Computed values

We ran GGA-PBEsol on SrMg4Sc (F-43m, #216) ([110] axis strained uniaxially by +1.6%) (remark: without LO-TO splitting) and found that its highest zone-center phonon is 319 cm-1.
When antiperovskite Mn3HgN (Pm-3m, #221) is calculated with r²SCAN (remark: not the ground state; without LO-TO splitting), the highest zone-center phonon is 576 cm-1.
When Ti2AgAl3 (Cmmm, #65) is calculated with HSE12 (remark: without LO-TO splitting), the highest zone-center phonon is 344 cm-1.
When MgAgInTe3 (Cm, #8) is calculated with HSE03 (remark: without LO-TO splitting), the highest zone-center phonon is 256 cm-1.
When ordered Ga0.4Al0.6P0.6As0.4 (R3m, #160) (-1% (0001) biaxial strain) is calculated with GGA-PBEsol (remark: without LO-TO splitting), the highest zone-center phonon is 450 cm-1.
When ZrGeSb (P4/nmm, #129) is calculated with GGA-PBEsol (remark: without LO-TO splitting), the highest zone-center phonon is 222 cm-1.
When In4GeSb2Te (I-42m) is calculated with r²SCAN (remark: without LO-TO splitting), the highest zone-center phonon is 228 cm-1.
We ran r²SCAN on CuSi2P3 (Imm2, #44) (P = 6 GPa) (remark: without LO-TO splitting) and found that its highest zone-center phonon is 561 cm-1.
We ran HSE on Ag3PS4 (I-42m, #121) (remark: without LO-TO splitting) and found that its highest zone-center phonon is 512 cm-1.
We ran BEEF-vdW on PdIn2 (Fm-3m, #225) (remark: without LO-TO splitting) and found that its highest zone-center phonon is 131 cm-1.
We ran r²SCAN on Sc3CoAl3Ge2 (P-62m, #189) (+1% (10-10) biaxial strain) (remark: without LO-TO splitting) and found that its highest zone-center phonon is 386 cm-1.
We ran r²SCAN on BaCuPF (P4/nmm, #129) (lattice parameters set to BaMnPF values) (remark: without LO-TO splitting) and found that its highest zone-center phonon is 264 cm-1.
When Sc2Ni2Ge (Immm) (+1% biaxial strain in the (010) plane) is calculated with HSE (remark: without LO-TO splitting), the highest zone-center phonon is 271 cm-1.
When Sr2HgP2 (I4/mmm, #139) is calculated with PET-OMat-S (machine-learned potential) (remark: without LO-TO splitting), the highest zone-center phonon is 322 cm-1.
When CaFeCoP2 (I-4m2, #119) (lattice parameters set to BaFeCoP2 values) is calculated with HSE (remark: without LO-TO splitting), the highest zone-center phonon is 391 cm-1.
When ordered Ba0.5Ca0.5Se (P6_3/mmc, #194) is calculated with r²SCAN (remark: without LO-TO splitting), the highest zone-center phonon is 244 cm-1.
We ran MACE-MPA-0 (machine-learned potential) on PbGe8Si3 (P3m1, #156) (+1.5% shear deformation between [1-100] and [11-20]) (remark: without LO-TO splitting) and found that its highest zone-center phonon is 348 cm-1.
When RbMgP (P4/nmm, #129) is calculated with GGA-PBEsol (remark: without LO-TO splitting), the highest zone-center phonon is 334 cm-1.
We ran GGA-PBEsol on CuInSe2 (P-4m2) (remark: without LO-TO splitting) and found that its highest zone-center phonon is 207 cm-1. When CuInSe2 (I-42d) is measured, the highest zone-centre phonon is 212 cm⁻¹ (unpolarised far-infrared reflectivity).
We ran HSE on CrB-type YSi (remark: without LO-TO splitting) and found that its highest zone-center phonon is 350 cm-1.
When AgAuS (P2_1/m, #11) (+1% (100) biaxial strain) is calculated with r2SCAN+D3(BJ) (remark: without LO-TO splitting), the highest zone-center phonon is 323 cm-1.
When Zr2PbAsTe2 (P-4m2, #115) is calculated with rVV10 (remark: without LO-TO splitting), the highest zone-center phonon is 186 cm-1.
When NaSr2LaSe4 (P2/m, #10) (-0.5% (001) biaxial strain) is calculated with GGA-PBEsol (remark: without LO-TO splitting), the highest zone-center phonon is 180 cm-1.
We ran r²SCAN on SrMgPdGe2 (I-4m2, #119) (remark: without LO-TO splitting) and found that its highest zone-center phonon is 282 cm-1.